First-principles data

Compound	Symmetry	System	Method	Remark	Result	observed
Sn2CGe	P3m1	-	revPBE	-	average volume per atom 23.8 Å³/atom	-
Ni2GeSi	No. 4	biaxial ε∥ = -2%, (001) plane	DFT (PBEsol)	-	lattice constant a 4.494 Å; length of lattice vector b 4.435 Å; c-axis lattice parameter 4.755 Å; calculated density 7.645 g/cm³; mean distance to the closest neighbouring atom 2.345 Å; minimum first-shell coordination distance d_min of Si 2.320 Å	-
zinc-blende CuCl	F-43m	+3% uniaxial strain along [110]	DFT (PBE)	-	calculated direct band gap 0.496 eV	unstrained CuCl (γ, F-43m): band gap = 3.39 eV
NbW	No. 65	ε_[010] = +0.75%, uniaxial	DFT (PBEsol)	-	lowest q = 0 optical phonon frequency ν_opt (minus sign if imaginary) 171.0 cm-1	-
W4S3Se2Te3	No. 6	-	r²SCAN+rVV10	-	lattice constant a 5.975 Å; length of lattice vector b 3.307 Å; c-axis lattice parameter 14.01 Å; calculated density 8.232 g/cm³; mean distance to the closest neighbouring atom 2.539 Å; conventional unit-cell parameter β 91.20 °	-
TaMoC2	No. 123	-	r2SCAN meta-GGA	-	ΔEf -0.31 eV/atom	-
La2PbHfO6	No. 148	-	vdW-DF-cx	-	calculated bandgap energy 2.55 eV	-
FeCoB2	Pmn21	-	MACE-MPA-0 (machine-learned potential)	-	ΔEf -0.37 eV/atom	-
LiH	P63/mmc	-	DFT (PBEsol)	doubtful	average volume per atom 9.1 Å³/atom	LiH (Fm-3m): volume = 8.45 Å³/atom (diffraction)
ScAlN2	No. 141	biaxial ε∥ = +0.8%, (001) plane	DFT (PBEsol)	-	strain-induced change in total energy 1.346 meV per atom; avg. in-plane stress (+ = tension) 3.159 GPa	-
Ti2Pd3	Cmcm	-	PW91	doubtful: the average over energy may be far from the value at the Fermi level itself, and can even change the other way	density of electronic states g(E) within roughly 0.4 eV on either side of the Fermi level 0.906 states/eV per atom	-
InGaY2N4	No. 111	-	DFT (PBE)	without LO-TO splitting	ω_max(Γ) 587 cm-1	-
Re3B	Cmcm	-	DFT (PBEsol)	-	average volume per atom 12.2 Å³/atom	volume = 12.21 Å³/atom (diffraction)
MgCd2ZnSe4	No. 82	-	DFT (PBE)	-	calculated density 4.777 g/cm³; mean distance to the closest neighbouring atom 2.554 Å; lattice constant a 6.034 Å; c-axis lattice parameter 12.04 Å; ⟨dNN⟩ (Se site, 4-fold coordination) 2.613 Å	-
ThSb2	P4/nmm	on the lattice of ThBi2	r2SCAN meta-GGA	-	calculated bandgap energy 0.00 eV	-
Ta2NbMoC4	No. 12	-	MACE-MPA-0 (machine-learned potential)	-	lowest q = 0 optical phonon frequency ν_opt (minus sign if imaginary) -38.85 cm-1	-
CrNb2CN2	No. 44	-	r2SCAN meta-GGA	-	density of electronic states g(E) within roughly 0.2 eV on either side of the Fermi level 0.404 states/eV per atom; spin polarisation near the Fermi level 21.96 %; maximum local spin moment 2.504 Bohr magnetons	-
2H-SnS2	-	biaxial ε∥ = +2%, (0001) plane	GW (G0W0 from PBE)	-	calculated direct band gap 2.023 eV	unstrained SnS2 (CdI2 type (C6), P-3m1): smallest direct gap = 2.88 eV (direct transition, optical absorption)
Nb6PtAl	No. 200	-	DFT (PBE)	-	calculated density 9.279 g/cm³; mean distance to the closest neighbouring atom 2.656 Å; lattice constant a 5.186 Å; ⟨dNN⟩ (Nb site, 14-fold coordination) 3.014 Å	-
tetragonal GeO2	-	biaxial ε∥ = +1.5%, (001) plane	r2SCAN meta-GGA	-	average volume per atom 9.6 Å³/atom	unstrained GeO2 (P42/mnm): volume = 9.26 Å³/atom (diffraction)
Mg2PtPd	Fm-3m	-	WC	-	ΔEf -0.78 eV/atom	-
BaPbTiSnO6	No. 82	-	DFT (PBE)	-	CBM effective mass 0.47 mₑ	-
Pd2Ni2GeSi3	No. 6	biaxial ε∥ = -3.6%, (010) plane	DFT (PBE)	-	lattice constant a 5.367 Å; length of lattice vector b 3.567 Å; c-axis lattice parameter 5.773 Å; calculated density 7.320 g/cm³; mean distance to the closest neighbouring atom 2.370 Å; minimum first-shell coordination distance d_min of Si 2.344 Å	-
Sr2HfZrO6	Pmm2	at 12 GPa	optB88-vdW	doubtful	hole conductivity effective mass (directional harmonic mean) 1.202 mₑ	-
GeSi2N4	Pm	+2% uniaxial strain along [010]	DFT-LDA	-	strain-induced change in total energy 5.578 meV per atom; longitudinal stress in uniaxial tension (+) or compression (−) 8.605 GPa	-
PdNiSn2	No. 31	-	BLYP	doubtful: it includes the strain energy of another functional's geometry	ΔEf -0.11 eV/atom	-
Y4AgHg2In	No. 166	-	optB88-vdW	doubtful: it includes the strain energy of another functional's geometry	ΔEf -0.49 eV/atom	-
BaPbZr2O6	Pmm2	-0.8% uniaxial strain along [001]	DFT (PBEsol)	-	average volume per atom 14.5 Å³/atom	-
cubic Heusler Mn3Ge	Fm-3m	-	LDA (VWN)	doubtful	net magnetic moment μ 0.26 μB/atom	Mn3Ge (D0_22, I4/mmm): saturation moment per atom = 0.23 μB (298 K, composition Mn3.4Ge)
NbWS3Se	P3m1	-	rev-vdW-DF2	-	ΔEf -0.98 eV/atom	-
B3 ZnO	-	-	RPBE	-	average volume per atom 12.8 Å³/atom	ZnO (P63mc): volume = 11.90 Å³/atom (298 K, diffraction)
TaOS	No. 31	under an applied pressure of 6 GPa	DFT (PBE)	-	density of electronic states g(E) within roughly 0.2 eV on either side of the Fermi level 0.482 states/eV per atom	-